DFT results

Rb$_2$Li$_2$SnO$_4$ [C2/m, monoclinic] / HSE / calculated least direct gap: 4.61 eV / density: 4.98 g/cm³
NaNbS$_3$ [R$\bar{3}$, rhombohedral] / HSE / calculated least direct gap: 2.14 eV
Sr$_2$AlSbO$_6$ [R$\bar{3}$m, rhombohedral] / r²SCAN / calculated least direct gap: 1.36 eV
Na$_3$MgNbO$_5$ [C2/m, monoclinic] / HSE / calculated least direct gap: 5.10 eV
Rb2LiLuF6 [Fm-3m] / HSE / calculated least direct gap: 9.06 eV / density: 4.95 g/cm³ / energy above competing phases: 19 meV/atom
Ba$_2$ZnN$_2$ [I4/mmm, tetragonal] / HSE / calculated least direct gap: 1.39 eV / density: 5.43 g/cm³ / energy above competing phases: -24 meV/atom
V2IBr3 [Pc] / r²SCAN / calculated least direct gap: 1.74 eV
Fe2B2O5 [P-1] / r²SCAN+rVV10 / calculated least direct gap: 0.74 eV [experimental value: band gap 3.6 eV (absorption edge from diffuse reflectance)]